DFT results

GaVO4 in Cmmm, 10 GPa; DFT-PBE; mean atomic volume 9.7 Å^3/atom
Li in Fm-3m, (111) biaxial strain, ε = +1%; PET-MAD-S 1.6 (machine-learned potential); mean atomic volume 21.3 Å^3/atom; vs measured: unstrained Li (Fm-3m): volume = 21.35 Å³/atom (diffraction)
HfTi2Ta3N6 in Pmm2, +1.5% uniaxial strain parallel to [001]; CHGNet 0.3.0 (machine-learned potential); mean atomic volume 10.6 Å^3/atom
wurtzite BeO in P63mc, +2.4% biaxial strain in the (10-10) plane; PBE+D3; mean atomic volume 7.2 Å^3/atom; vs measured: unstrained BeO (P63mc): volume = 6.90 Å³/atom (diffraction)
rhombohedral GeSe; DFT (LDA); mean atomic volume 22.0 Å^3/atom; vs measured: GeSe (Pnma): volume = 22.91 Å³/atom (diffraction)
B32 LiGa; PET-MAD-S 1.6 (machine-learned potential); mean atomic volume 14.8 Å^3/atom; vs measured: volume = 14.67 Å³/atom (diffraction)
TiO2 in P3_121, (0001) biaxial strain, ε = +3.6%; DFT-PBEsol; mean atomic volume 20.1 Å^3/atom; vs measured: unstrained TiO2 (P42/mnm): volume = 10.41 Å³/atom (diffraction)
Sn2PtS4Se2 in P3m1; PBE+D3(BJ); mean atomic volume 21.7 Å^3/atom
RbKRhF6 in F-43m, +1.5% uniaxial strain along [001]; SevenNet-l3i5 (machine-learned potential); mean atomic volume 18.2 Å^3/atom
InGaP2 in P3m1, -0.8% biaxial strain in the (0001) plane; PET-OMat-S (machine-learned potential); mean atomic volume 23.3 Å^3/atom
NaAgO in F-43m, (001) biaxial strain, ε = +1%; DFT-PBEsol; mean atomic volume 14.7 Å^3/atom; vs measured: unstrained NaAgO (I-4m2): volume = 17.37 Å³/atom (diffraction)
LaVO3 in Pnma; DFT-PBEsol; mean atomic volume 11.7 Å^3/atom; vs measured: volume = 12.11 Å³/atom (diffraction)
thiospinel CuTi2S4 in Fd-3m, (001) biaxial strain, ε = +2%; MACE-MPA-0 (machine-learned potential); mean atomic volume 18.3 Å^3/atom; vs measured: unstrained CuTi2S4 (Fd-3m): volume = 17.89 Å³/atom (293 K, diffraction)
CoGe2 in Cmce, 8 GPa; DFT (LDA); mean atomic volume 13.0 Å^3/atom
CsCl-type CsAu in Pm-3m, at 8 GPa; DFT-PBE; mean atomic volume 30.1 Å^3/atom; vs measured: CsAu (Pm-3m) at ambient pressure: volume = 38.60 Å³/atom (293 K, diffraction)
Ba2YNbO6 in Fm-3m, (111) biaxial strain, ε = +2%; PET-OMAD-S (machine-learned potential); mean atomic volume 15.3 Å^3/atom; vs measured: unstrained Ba2YNbO6 (Fm-3m): volume = 14.99 Å³/atom (diffraction)
TaNiAl2 in I-4m2; EAM (force field) (remark: doubtful: it relaxed to a cell whose proportions differ from the given one's by over 8%); mean atomic volume 15.2 Å^3/atom
TiCo in P4/nmm; r2SCAN+rVV10; mean atomic volume 13.6 Å^3/atom
TiS3 in P2_1/m; r2SCAN+D3(BJ); mean atomic volume 18.4 Å^3/atom; vs measured: volume = 18.12 Å³/atom (293 K, diffraction)
WCS in C2/m, at 2.5 GPa; DFT-PBE; mean atomic volume 11.8 Å^3/atom
Si3GeN4SeO in P1, (100) biaxial strain, ε = -0.75%; CHGNet 0.3.0+D3(BJ) (machine-learned potential); mean atomic volume 13.0 Å^3/atom
Ta2O5 in Pmmn; PET-OMAD-S (machine-learned potential) (remark: doubtful); mean atomic volume 13.8 Å^3/atom; vs measured: Ta2O5 (Pmmm): volume = 12.73 Å³/atom (diffraction)
Ba3ZrTi2O9 in Amm2; DFT-r2SCAN; mean atomic volume 13.5 Å^3/atom
InGa6AlN8 in Cm, +1.5% uniaxial strain parallel to [100]; DFT-PBEsol; mean atomic volume 11.8 Å^3/atom